{"compound": "InVTe4", "space_group": "P-6m2", "method": "PBE+D3(BJ)", "ρ [g/cm³]": 7.000, "⟨d_NN⟩ [Å]": 2.845, "a [Å]": 3.824, "cell length c [Å]": 12.66, "average distance from the In site to its 6 nearest neighbors [Å]": 2.952}
{"compound": "PtPdSi2", "space_group": "Pmc2_1", "system": "+2.4% biaxial strain in the (010) plane", "method": "r²SCAN", "average volume per atom [Å^3/atom]": 15.3}
{"compound": "SrHfO3", "space_group": "R3m", "method": "WC", "electron effective mass m* [m₀]": 0.46}
{"compound": "sidorenkite (Na3MnCPO7)", "system": "+2% uniaxial strain along [001]", "method": "GGA-PBEsol", "average volume per atom [Å^3/atom]": 12.0, "observed": "unstrained Na3MnCPO7 (P21/m): volume 12.01 Å³/atom (300 K, diffraction)"}